Calculated properties

Formula  Symmetry  Case  Theory  Remark  Calculated band gap [eV]  measured
RhV2  Fd-3m, No. 227  -  HSE06 hybrid DFT  -  0.00  -
rock-salt niobium carbide  -  (110)-plane biaxial strain: -1%  GGA-PBEsol  -  0.00  unstrained NbC (Fm-3m): band gap = 0 eV (a metal, no gap)
In8NP7  P-4m2, No. 115  -  TASK  -  0.90  -
Br4Cs2Pb  C2/m, No. 12  ε_biax = +2% in the (010) plane, all other strains zero  r2SCAN+rVV10  -  3.26  -
Ag2BInS4  I-4, No. 82  (001)-plane biaxial strain: +3%  sX-LDA  -  1.98  -
MoNbS3Se  P3m1, No. 156  uniaxially strained by +0.75% along [11-20]  HSE06+D3(BJ)  -  0.00  -
PdSnTe2  R-3m, No. 166  -  SG4  -  0.00  -
Ag2HfPt  I4/mmm, No. 139  keeping the HfPtPd2 lattice  HSE06 hybrid DFT  -  0.00  -
fluorite-type nickel disilicide  -  under +2.25% shear between [110] and [001]  HISS  -  0.00  -
chalcopyrite magnesium silicon phosphide  I-42d, No. 122  uniaxially strained by +1% along [110]  BLYP  -  1.70  unstrained MgSiP2 (I-42d): band gap = 2.2 eV
In2Ga3P3Bi2  R3m  on the lattice of In2Ga3As3Bi2  HSE06 hybrid DFT  -  0.00  -
copper germanium sulfide  Imm2, No. 44  uniaxially strained by -0.75% along [010]  HSE06 hybrid DFT  doubtful  0.75  unstrained Cu2GeS3 (Cc): band gap = 1.59 eV (exciton photoluminescence)
Y2O2Se  P-3m1  -1% uniaxial strain along [11-20]  HSE06 hybrid DFT  -  3.16  -
Ca3Ga3O14Si2Ta  P321, No. 150  -  PBE0  -  6.63  -
PbTe2Zn  Cm, No. 8  -  HSE06 hybrid DFT  -  0.87  -
CSc3Zn  Pm-3m, No. 221  -  MS0  -  0.00  -
Al4La  I4/mmm, No. 139  -  GGA-PBEsol  -  0.00  -
NbTa2Mo  Fm-3m  on the lattice of NbW2Mo  HSE12s+SOC  -  0.00  -
Al6PAs4Sb  P3m1  on the lattice of Ga6PAs4Sb  r2SCAN meta-GGA  -  0.89  -
CuPt  Pmma, No. 51  -  HSE06 hybrid DFT  -  0.00  -
MgNi2Ta  Fm-3m, No. 225  -  WC  -  0.00  -
Cd4MgTe5  R3m, No. 160  uniaxially strained by +0.75% along [1-100]  r2SCAN+rVV10  -  1.38  -
F6Ge4S  R3, No. 146  1.5 GPa  mTASK  -  4.40  -
Al2Cu5Zn  Cmmm, No. 65  -  rMS-RPBEl  -  0.00  -